Crystal & Symmetry & Case & Functional & Remark & ω$_{max}$(Γ) [cm^-1] & lab value \\
\hline
Sr2ScNbO6 & Fm-3m & - & GGA-PBEsol & without LO-TO splitting & 852 & - \\
tetragonal BeCu$_{2}$SnTe$_{4}$ & #82 & -0.8% uniaxial strain along [100] & GGA-PBEsol & without LO-TO splitting & 439 & - \\
Ca3Cd2Cu2As4 & P-3m1 & on the lattice of Ca3Mg2Cu2As4 & GGA-PBEsol & without LO-TO splitting & 240 & - \\
MnFePtAl & F-43m & - & GGA-PBEsol & without LO-TO splitting & 321 & - \\
hexagonal InKSi & #187 & - & GGA-PBEsol & without LO-TO splitting & 321 & - \\
rhombohedral AlGa$_{3}$P$_{3}$Sb & #160 & - & PET-OMat-S (machine-learned potential) & without LO-TO splitting & 419 & - \\
tetragonal NiSiSr & #129 & +1% biaxial strain in the (001) plane & HSE06 hybrid DFT & without LO-TO splitting & 348 & - \\
hexagonal N$_{3}$Ta$_{2}$W & #190 & on the lattice of Ta2NbN3 & PET-OMat-S (machine-learned potential) & without LO-TO splitting & 660 & - \\
tetragonal RuTa$_{2}$Ti$_{2}$ & #139 & - & r2SCAN meta-GGA & without LO-TO splitting & 273 & - \\
hexagonal barium zinc oxysulfide & #186 & - & PBEsol+U & without LO-TO splitting & 592 & - \\
PtSbTe & Pmn21 & - & PET-OMat-S (machine-learned potential) & without LO-TO splitting & 178 & - \\
monoclinic MgS$_{4}$W & #13 & -3% biaxial strain in the (100) plane & PET-MAD-S 1.6 (machine-learned potential) & without LO-TO splitting & 473 & - \\
SnS2 & Pbcn & - & MACE-MPA-0 (machine-learned potential) & without LO-TO splitting & 298 & SnS2 (P-3m1): highest zone-centre phonon 339 cm⁻¹ (single crystal, room-temperature far-infrared reflectivity) \\
monoclinic scandium(III) sulfide & #12 & - & HSE06 hybrid DFT & without LO-TO splitting & 364 & - \\
orthorhombic TaW & #65 & - & r2SCAN meta-GGA & without LO-TO splitting & 194 & - \\
rhombohedral Ga$_{2}$In$_{5}$P$_{3}$Sb$_{4}$ & #160 & - & r2SCAN meta-GGA & without LO-TO splitting & 318 & - \\
trigonal CGe$_{3}$Sn$_{2}$ & #156 & +1.2% biaxial strain in the (10-10) plane & r2SCAN meta-GGA & without LO-TO splitting & 582 & - \\
tetragonal AlGeKO$_{4}$ & #82 & on the lattice of KAlSiO4 & SevenNet-0+D3(BJ) (machine-learned potential) & without LO-TO splitting & 892 & - \\
orthorhombic InRbSe & #63 & +1% uniaxial strain along [010] & GGA-PBEsol & without LO-TO splitting & 178 & - \\
Al4NPAs2 & P-42m & - & GFN1-xTB (tight binding) & without LO-TO splitting & 404 & - \\
tetragonal AgCdCuSiTe$_{4}$ & #82 & +1% biaxial strain in the (110) plane & SevenNet-l3i5 (machine-learned potential) & without LO-TO splitting & 320 & - \\
tetragonal NiPd$_{2}$ & #139 & +3% uniaxial strain along [001], other dimensions held & r2SCAN meta-GGA & without LO-TO splitting & 221 & - \\
trigonal AlAsGa$_{2}$P$_{2}$ & #164 & on the lattice of In2AlP2As & PET-OMat-S (machine-learned potential) & without LO-TO splitting & 206 & - \\
hexagonal SbSr & #194 & - & GGA-PBEsol & without LO-TO splitting & 137 & - \\
trigonal Ga$_{4}$SeTe$_{3}$ & #156 & at 6 GPa & PET-OMat-S+D3(BJ) (machine-learned potential) & without LO-TO splitting & 315 & - \\
trigonal CdMg$_{2}$O$_{3}$ & #156 & - & GGA-PBEsol & without LO-TO splitting & 603 & - \\
hexagonal AgAsLa & #194 & - & HSE06 hybrid DFT & without LO-TO splitting & 206 & - \\
hexagonal perovskite cesium magnesium chloride & - & - & r2SCAN meta-GGA & without LO-TO splitting & 382 & - \\
monoclinic AgCNS & - & - & r2SCAN meta-GGA & doubtful: it relaxed to a cell whose proportions differ from the given one's by over 8%; without LO-TO splitting & 2184 & highest zone-centre phonon 2150 cm⁻¹ (powder, Raman) \\
cubic Ba$_{2}$NbO$_{6}$Sn & #225 & - & GGA-PBEsol & without LO-TO splitting & 719 & - \\
tetragonal MoPt$_{4}$W & #123 & +0.8% uniaxial strain along [001] & GGA-PBEsol & without LO-TO splitting & 234 & - \\
tetragonal Cu$_{4}$In$_{2}$ScTi & #123 & - & HSEsol & without LO-TO splitting & 258 & - \\